Simulation summary

formula, symmetry, system, expt., functional, remark, result
Hf3WTi2N6, C2/m, -, -, PET-OMAD-S (machine-learned potential), -, GH 145.0 GPa; isotropic Young's modulus in the Voigt–Reuss–Hill (VRH) scheme 371.4 GPa; ν_VRH 0.281; vL (polycrystal) 6.336 km/s; S-wave velocity of the polycrystalline material 3.498 km/s; Debye temperature ΘD from the average sound velocity 529.9 K
Cs2CuAlCl6, P-3m1, -, -, DFT (PBEsol), doubtful, lowest Γ-point phonon frequency excluding acoustic modes (imaginary reported as negative) 18.29 cm⁻¹
Ta2ZrC3, C2/m, -, -, DFT (PBE), doubtful: it includes the strain energy of another functional's geometry, energy per atom referenced to the C2/m-ordered phase with 50% unlike pairs -12.88 meV/atom
TaLaBa2O6, C2/m, under biaxial strain of +2% in the (001) plane, -, RPBE, -, theoretical bandgap energy 3.7 eV
Al4YPr, F-43m, under biaxial strain of -2% in the (001) plane, -, DFT (PBE), "doubtful: the cells may be in different spin or electronic states, so their differences needn't come from the stated change", electronic density of states near the Fermi level (within about 0.2 eV) 1.623 states/eV per atom; DOS spin polarization near EF 59.81 %; largest local magnetic moment (spin contribution) 2.010 μ_B; total energy per atom referenced to zero strain 6.967 meV/atom
Zr5HfC3N3, Cm, keeping the HfTi5C3N3 lattice, -, DFT (r2SCAN), -, nearest-neighbor distance averaged over all atoms 2.164 Å; mean distance between the zirconium site and the 6 closest atoms 2.173 Å
Ti2SrBaO6, P4/mmm, under biaxial strain of +3% in the (001) plane, -, DFT (LDA), -, electron band mass 0.57 m_0
Cd3Be3SSe5, P3m1, -, -, DFT (PBE), -, calculated density 4.846 g cm⁻³; nearest-neighbor distance averaged over all atoms 2.345 Å; lattice parameter a 3.950 Å; length of lattice vector c 20.07 Å; mean distance between the beryllium site and the 4 closest atoms 2.330 Å
Fe2CoNi, P4/mmm, -0.75% uniaxial strain along [100], -, DFT (LDA), -, net magnetization 1.7 μB/atom
Bi2O2Se, I4/mmm, -, -, DFT (PBE), without LO-TO splitting, highest phonon wavenumber at q = 0 (without LO–TO splitting) 422 cm⁻¹
Zn2AgCd, Fm-3m, -, -, DFT (PBE), -, electronic density of states near the Fermi level (within about 0.2 eV) 0.187 states/eV per atom; Fermi velocity averaged over the Fermi surface 15.38 10⁵ m/s; elastic constant C11 105.6 GPa; elastic constant C12 105.8 GPa; elastic constant C44 65.49 GPa
MgZnSi2O6, R3, -, -, SevenNet-l3i5 (machine-learned potential), -, GH 91.52 GPa; isotropic Young's modulus in the Voigt–Reuss–Hill (VRH) scheme 235.8 GPa; elastic constant C11 398.0 GPa; elastic constant C12 151.3 GPa; elastic constant C13 73.90 GPa; elastic constant C33 308.9 GPa
Ni3Ag3Sn2, Pm, +2.4% biaxial strain in the (001) plane, -, WC, -, V/N 16 Å³ per atom
As2Se3, C2/m, -, As2Se3 (amorphous): bulk modulus 14 GPa, r2SCAN+D4, -, bulk modulus B 27 GPa
GeSb2SeTe3, -, free-standing 2D crystal, -, DFT (PBEsol), -, lattice parameter a 4.129 Å; nearest-neighbor distance averaged over all atoms 2.913 Å; thickness between the outermost atoms 10.63 Å
ZnY4P4O, P-43m, -, -, SevenNet-0 (machine-learned potential), -, formation enthalpy -1.5 eV atom⁻¹
BAlP2, P-4m2, sheared by +3% between the [110] and [001] axes, -, PET-OMat-S (machine-learned potential), -, total energy per atom referenced to zero strain 4.032 meV/atom; shearing stress 2.653 GPa
Cu5Co3, P-6m2, -, -, SevenNet-l3i5 (machine-learned potential), -, lowest Γ-point phonon frequency excluding acoustic modes (imaginary reported as negative) -85.83 cm⁻¹
Ruddlesden-Popper Sr2ZrO4, I4/mmm, -, -, DFT (r2SCAN), -, directional harmonic mean hole mass ⟨1/mh*⟩⁻¹ 1.516 m_0
ScSnSbSe4, -, sheet, -, DFT (LDA), doubtful, electron affinity χ 4.1 eV
alpha-quartz SiO2, P3121, "+3% biaxial strain in the (11-20) plane, other dimensions held", -, DFT (LDA), -, total energy per atom referenced to zero strain 7.325 meV/atom; average in-plane stress (σxx + σyy)/2 (tensile > 0) 3.094 GPa
Zn2SSe, P6_3mc, under biaxial strain of +3% in the (0001) plane, -, PET-OMat-S (machine-learned potential), -, lowest Γ-point phonon frequency excluding acoustic modes (imaginary reported as negative) 46.06 cm⁻¹
MoNbN2, P6_3/mmc, uniaxially strained by +1.6% along [0001], -, MACE-MPA-0 (machine-learned potential), -, V/N 10 Å³ per atom
Au4Ge3Si3, P-6m2, keeping the Pt4Ge3Si3 lattice, -, DFT (PBEsol), -, electronic density of states near the Fermi level (within about 0.2 eV) 0.351 states/eV per atom
beta-Si3N4, P63/m, -, "static permittivity 7.9 (ceramic, hot-pressed, at 10 GHz)", DFT (PBE), -, static dielectric constant κ 8
CdZn4Se5, R3m, -1.5% biaxial strain in the (0001) plane, -, DFT (PBEsol), -, V/N 23 Å³ per atom
Cu3PAs, P-6m2, -, -, SCAN, -, electronic density of states near the Fermi level (within about 0.2 eV) 0.740 states/eV per atom
Ca4RbAsO3, P-6m2, -, -, revTPSS, -, theoretical Eg (direct) 1.842 eV
simple cubic Sb, -, Pm-3m starting model, -, r2SCAN+D3(BJ), -, energy difference ΔE with respect to the R-3m phase 0.00 meV/atom
ZnMgO2, P3m1, under biaxial strain of +1% in the (0001) plane, -, LDA+U, -, V/N 12 Å³ per atom
Al2Ca, Fd-3m, keeping the BaAl2 lattice, -, WC, doubtful, electronic density of states near the Fermi level (within about 0.2 eV) 0.541 states/eV per atom
Ta2O5, Cmmm, -0.8% uniaxial strain along [001], unstrained Ta2O5 (Pmmm): volume 12.73 Å³/atom (diffraction), DFT (PBE), -, V/N 14 Å³ per atom